TlScS2 (P63/mmc) | HSE | theoretical minimum direct band gap: 2.68 eV
Ba₄Sr₂Y₃Sb₃O₁₈ (P1) | HSE | theoretical minimum direct band gap: 5.66 eV
GeS (Cmcm) | HSE | theoretical minimum direct band gap: 1.47 eV | bandgap calculated with spin–orbit coupling (SOC): 0.82 eV; vs measured: GeS (Pnma): smallest direct gap = 1.59 eV (single crystal, 295 K, photoreflectance); GeS (orthorhombic, Pnma): band gap = 1.65 eV (direct)
LaAgZnAs₂ (P3m1) | HSE | theoretical minimum direct band gap: 0.79 eV
Ca₂AsF (Pmmn) | HSE | theoretical minimum direct band gap: 1.75 eV
Ni(NH3)2C2O4 (C2/c) | HSE | theoretical minimum direct band gap: 4.37 eV
Rb2SiI6 (Fm-3m) | HSE | theoretical minimum direct band gap: 0.67 eV
MgZn₂Te₃ (Cc) | HSE | theoretical minimum direct band gap: 2.59 eV
CrP₂O₆ (C2/c) | HSE | theoretical minimum direct band gap: 3.69 eV | D_calc: 3.20 g/cm^3 | energy above the lowest-energy combination of other phases: 72 meV/atom
Sr₃Zr₂O₇ (I4/mmm) | HSE | theoretical minimum direct band gap: 5.03 eV
CsBa₂Ga₂F₁₁ (I4/mmm) | HSE | theoretical minimum direct band gap: 8.72 eV | bandgap calculated with spin–orbit coupling (SOC): 8.58 eV
KCl5 (Cm) | rev-vdW-DF2 | theoretical minimum direct band gap: 2.17 eV